Formula & Symmetry & System & Theory & Result & measured \\
\hline
WC-type WN & - & vanadium on the tungsten site, 1 in 18 & DFT (PBE) & a 2.866 Å; lattice parameter c 2.883 Å; ⟨d⟩ from the doped site to its 6 NNs 2.172 Å; ΔV_atom/V_atom -0.845 % & - \\
TiNb2CN2 & I4mm & - & DFT (PBE) & a 3.111 Å; lattice parameter c 13.16 Å & - \\
Al3PAs2 & #44 & - & r2SCAN meta-GGA & a 3.967 Å; b 11.88 Å; lattice parameter c 5.607 Å & - \\
MoWS3Se & #156 & iodine on the selenium site, 1 in 4 & PBE+D3(BJ) & a 3.188 Å; lattice parameter c 12.37 Å; ⟨d⟩ from the doped site to its 3 NNs 2.769 Å; ΔV_atom/V_atom 1.169 % & - \\
zinc-blende ScN & F-43m & O substituting for N, 1 in 16 & DFT (PBE) & a 4.893 Å; ⟨d⟩ from the doped site to its 4 NNs 2.144 Å; ΔV_atom/V_atom -0.138 % & - \\
InTl2GaSe4 & P2/m & - & DFT (PBEsol) & a 6.813 Å; b 3.911 Å; lattice parameter c 7.488 Å; crystallographic density Dx 7.566 g cm⁻³; mean nearest-neighbour distance 2.794 Å; β angle of the conventional unit cell 90.01 degrees & - \\
Ga5InAs6 & #6 & - & DFT (PBEsol) & a 7.018 Å; b 4.053 Å; lattice parameter c 9.925 Å; β angle of the conventional unit cell 90.00 degrees & - \\
Nb2Zr & #227 & hafnium on the zirconium site, 12.5% Hf & DFT (PBEsol) & a 7.754 Å; ⟨d⟩ from the doped site to its 16 NNs 3.239 Å; ΔV_atom/V_atom -0.139 % & - \\
SiGe3H & - & two-dimensional (2D) nanosheet & DFT (PBEsol) & a 3.960 Å; b 6.848 Å; thickness t measured between outermost atomic centres 13.64 Å & - \\
MoTaHfSi6 & #3 & tungsten on the tantalum site, 1 in 4 & DFT (PBEsol) & a 4.735 Å; b 6.560 Å; lattice parameter c 4.759 Å; ⟨d⟩ from the doped site to its 10 NNs 2.676 Å; ΔV_atom/V_atom -0.600 % & - \\
ordered Cd0.25Zn0.75O & #156 & aluminum on the zinc site (site 1 of 6), 4.17% Al & r2SCAN meta-GGA & a 3.291 Å; lattice parameter c 21.78 Å; ⟨d⟩ from the doped site to its 4 NNs 1.807 Å; ΔV_atom/V_atom -0.351 % & - \\
LaNbO4 & I41/a & - & DFT (PBEsol) & a 5.373 Å; lattice parameter c 11.51 Å; crystallographic density Dx 5.915 g cm⁻³; mean nearest-neighbour distance 1.970 Å; shortest interatomic distance 1.867 Å & LaNbO4 (monoclinic, C2/c): density 5.906 g/cm³ (powder, X-ray density, XRD unit cell) \\
HfYC4 & #47 & - & DFT (PBEsol) & a 2.733 Å; b 3.619 Å; lattice parameter c 6.118 Å & - \\
WMoS2Te2 & Cm & Sb substituting for Mo, 1 in 6 & r2SCAN+D3(BJ) & a 13.96 Å; b 3.373 Å; lattice parameter c 5.916 Å; ⟨d⟩ from the doped site to its 6 NNs 2.784 Å; ΔV_atom/V_atom 2.562 % & - \\
Si2CGe & #8 & boron on the carbon site (site 1 of 3), 11.1% B & DFT-LDA & a 11.56 Å; b 3.354 Å; lattice parameter c 10.00 Å; ⟨d⟩ from the doped site to its 4 NNs 1.978 Å; ΔV_atom/V_atom 0.621 % & - \\
ScSbSeTe2 & #160 & under -1% of biaxial strain in the (0001) plane (on the ordered crystal's own axes) & DFT (PBEsol) & a 4.016 Å; lattice parameter c 29.43 Å & - \\
GeSb2SeTe3 & - & two-dimensional (2D) nanosheet & DFT (PBEsol) & a 4.129 Å; thickness t measured between outermost atomic centres 10.62 Å & - \\
Co2ThSi2 & #139 & gallium on the silicon site, 1 in 10 & DFT (PBEsol) & a 3.997 Å; lattice parameter c 9.602 Å; ⟨d⟩ from the doped site to its 5 NNs 2.417 Å; ΔV_atom/V_atom 0.646 % & - \\
Pt3GeSi & #63 & tin on the germanium site, 1 in 6 & DFT (PBE) & a 3.264 Å; b 12.48 Å; lattice parameter c 7.881 Å; ⟨d⟩ from the doped site to its 7 NNs 2.710 Å; ΔV_atom/V_atom 1.283 % & - \\
ZrS2 & #164 & - & PBE+D3(BJ) & a 3.634 Å; lattice parameter c 5.717 Å; crystallographic density Dx 3.946 g cm⁻³; mean nearest-neighbour distance 2.557 Å; average spacing between adjacent layers 5.717 Å & a = 3.663, c = 5.821 Å (trigonal layered 1T, literature experiment), density 3.87 g/cm³ (C6 (CdI2 type), 298 K) \\
Sc4YN5 & #139 & cadmium on the yttrium site, 1 in 5 & r2SCAN meta-GGA & a 3.238 Å; lattice parameter c 22.97 Å; ⟨d⟩ from the doped site to its 6 NNs 2.386 Å; ΔV_atom/V_atom -0.580 % & - \\
NbTa2CN2 & #38 & - & DFT (PBE) & a 2.929 Å; b 9.227 Å; lattice parameter c 5.225 Å; crystallographic density Dx 11.63 g cm⁻³; mean nearest-neighbour distance 2.106 Å; shortest interatomic distance 2.058 Å & - \\
ordered Mg0.5Zn0.5O & #156 & nitrogen on the oxygen site (next to 3 Mg and 1 Zn), 1 in 18 & r2SCAN meta-GGA & a 3.283 Å; lattice parameter c 5.082 Å; ⟨d⟩ from the doped site to its 4 NNs 2.016 Å; ΔV_atom/V_atom 0.459 % & - \\
R-phase FeBiO3 & - & germanium on the bismuth site, 1 in 6 & DFT (PBE) & a 5.526 Å; lattice parameter c 14.05 Å; ⟨d⟩ from the doped site to its 6 NNs 1.999 Å; ΔV_atom/V_atom -2.984 % & - \\